First-principles data

When CuO$_2$Pt (Pmna) (temperature: 300) is calculated with Boltzmann equation in PET-OMat, on a structure that the potential relaxed and DFT didn't, the phonon ⟨Γ/ω⟩ at 300 K (MLIP, BTE) is 1.02 %, the proportion of lattice thermal conductivity due to interband phonon tunnelling at 300 K (Boltzmann transport, machine-learned interatomic potential) is 0.50 %, the fraction of the scattering of heat-carrying phonons arising from four-phonon (4ph) processes at 300 K in a Boltzmann transport calculation with a machine learning interatomic potential (MLIP) is 12.9 % and the κ-weighted median phonon MFP (MLIP, BTE, 300 K) is 106.5 nm.
We ran PBE0 on AlBFeO$_{12}$P$_3$ (P$\bar{3}$) and found that its calculated E$_{gap}$ is 5.0 eV.
When B$_{32}$Mg$_8$Os$_3$Ru$_5$ (Pm) is calculated with DFT-HSE06, the calculated E$_{gap}$ is 0.0 eV.
We ran Boltzmann equation in PET-MAD, on a structure that the potential relaxed and DFT didn't on As$_2$MgZn$_2$ (P4$_2$/nmc) (temperature: 300) and found that its proportion of lattice thermal conductivity due to interband phonon tunnelling at 300 K (Boltzmann transport, machine-learned interatomic potential) is 35.08 %, its fraction of the scattering of heat-carrying phonons arising from four-phonon (4ph) processes at 300 K in a Boltzmann transport calculation with a machine learning interatomic potential (MLIP) is 17.2 %, its κ-weighted median phonon MFP (MLIP, BTE, 300 K) is 12.8 nm, its κ$_L$ along a at 300 K (MLIP, BTE) is 0.98 W/m·K, its MLIP-BTE κ$_l$ ∥ b at 300 K is 0.98 W/m·K and its lattice contribution to the c-axis thermal conductivity at 300 K from Boltzmann transport theory with a machine learning potential (MLP) is 0.85 W/m·K.
We ran r²SCAN+U on delta-O$_3$W and found that its shear modulus is 45 GPa and its modulus of elasticity in tension is 100 GPa.
When Ga6Al4O15 (C2/m) is calculated with DFT-HSE06, the calculated E$_{gap}$ is 4.1 eV. Measurements on (Al0.4Ga0.6)2O3 (alloy, ε) find an optical gap of 5.9 eV (direct transition extrapolation, mist CVD film, optical absorption Tauc plot).
When Ag2TiO3 (P63) is calculated with r²SCAN+U, the calculated E$_{gap}$ is 1.4 eV.
When Sr2GaSbO6 (R-3) is calculated with DFT-HSE06, the calculated minimum direct band gap is 3.39 eV, the ρ$_{calc}$ is 6.32 g/cm³ and the energy relative to the most stable decomposition products is 13 meV atom⁻¹. In the lab, Sr2GaSbO6 (tetragonal, I4/m) shows a density of 6.22 g/cm³.
We ran DFT-r2SCAN on the (110) surface of CaV2O6 (C2/m) and found that its surface energy is 0.6 J/m².
We ran optB86b-vdW on BiS$_2$Tl (R$\bar{3}$m) and found that its ρ$_{calc}$ is 7.35 g/cm³ and its energy relative to the most stable decomposition products is -29 meV atom⁻¹.
When B$_8$Ca$_3$MgO$_{16}$ (P2$_1$) is calculated with DFT-HSE06, the calculated minimum direct band gap is 8.44 eV.
When CdGeTe2 (Pnma) is calculated with r²SCAN+rVV10 with independent particles and HSE06's gap, at long wavelengths, the IPA birefringence Δn(0) in the static limit is 0.481 and the static refractive index in the independent-particle approximation is 3.34.
When Ba2CaO3 (P-3m1) is calculated with DFT-r2SCAN, the ρ$_{calc}$ is 5.39 g/cm³, the energy relative to the most stable decomposition products is 89 meV atom⁻¹ and the cohesive energy of the solid is 5.27 eV/atom.
When AgCa$_2$O$_3$ (P$\bar{1}$) is calculated with DFT-r2SCAN, the magnetic moment is 0.0 μB per atom.
When the N$_5$OV$_6$ (0001) surface (P$\bar{6}$2m) is calculated with DFT-PBEsol, the surface energy is 4.4 J/m².
We ran DFT-r2SCAN on LuN$_2$Ta$_2$ (R$\bar{3}$m) and found that its cell volume per atom is 13 Å3/atom.
We ran DFT-HSE06 on stannite Cu2HgGeS4 (I-42m) and found that its calculated E$_{gap}$ is 1.1 eV. Measurements on Cu2HgGeS4 (high-temperature orthorhombic, Pmn21) find a band gap of 1.6 eV.
We ran DFT-PBEsol on C40 NbSi$_2$ (P6$_2$22) and found that its cell volume per atom is 14 Å3/atom. When NbSi2 (P6222) is measured, the volume is 14.60 Å³/atom (diffraction).
When Al$_2$As$_4$CaGa$_2$ (P$\bar{3}$m1) is calculated with DFT-r2SCAN, the ρ$_{calc}$ is 4.29 g/cm³, the energy relative to the most stable decomposition products is 26 meV atom⁻¹ and the cohesive energy of the solid is 3.62 eV/atom.
We ran DFT-r2SCAN on the CuFe$_3$ (211) surface (Fm$\bar{3}$m) and found that its E$_{vac}$ − E$_F$ is 4.2 eV.
When MnCoGe2 (P21) (double counting: fixed, bands: r2scan, kelvin: 600) is calculated with r²SCAN+DMFT at 600 K with a fixed double counting, the relative change in resistivity for a tenfold reduction in the assumed scattering rate is 3 % and the κ$_e$(600 K) from paramagnetic DMFT is 5.9 W/m·K.
We ran DFT-r2SCAN on Pt$_6$ScV (Fm$\bar{3}$m) and found that its ρ$_{calc}$ is 17.23 g/cm³, its cohesive energy of the solid is 6.14 eV/atom and its DOS(E$_F$) is 0.83 per eV per atom.
We ran G0W0@r²SCAN (with r²SCAN's spin-orbit coupling added) on BeGa$_2$S$_4$ (I$\bar{4}$) and found that its calculated lowest direct G₀W₀ quasiparticle gap including SOC is 4.40 eV and its calculated energy of the minimum direct gap above E$_g$ in G₀W₀ with SO coupling is 0.00 eV.
When AgGaSTe (Pna2$_1$) (temperature: 300) is calculated with DFT-r2SCAN, the lattice contribution to the thermal conductivity at 300 K, maximized over direction (Boltzmann equation, r2SCAN functional) is 1.06 W/m·K, the mean κ$_{lat}$ at 300 K with no phonon–isotope scattering (r2SCAN phonon BTE) is 0.98 W/m·K, the relative weight of four-phonon processes in the scattering of heat-conducting phonons at 300 K (r2SCAN Boltzmann transport) is 21.9 %, the phonon mean free path at which the normalized cumulative κ$_L$ reaches 0.5 (BTE with r2SCAN, T = 300 K) is 40.3 nm, the r2SCAN-BTE κ$_l$ ∥ a at 300 K is 1.06 W/m·K and the κ$_L$ along b at 300 K (r2SCAN, phonon BTE) is 0.97 W/m·K.